Calculated properties

| Crystal | Space group | Method | Average volume per atom [A^3/atom] | lab value |
|---|---|---|---|---|
| Rb3SbS2F4 | P3m1, no. 156 | r2SCAN+rVV10 | 24.3 | - |
| B2SbAs | I-42d, no. 122 | hybrid DFT (HSE06) | 15.6 | - |
| hexagonal Na3P | - | HSEsol | 22.7 | volume = 23.32 Å³/atom (165 K, diffraction) |
| Cr5F11 | Amm2 | r2SCAN+U | 14.0 | - |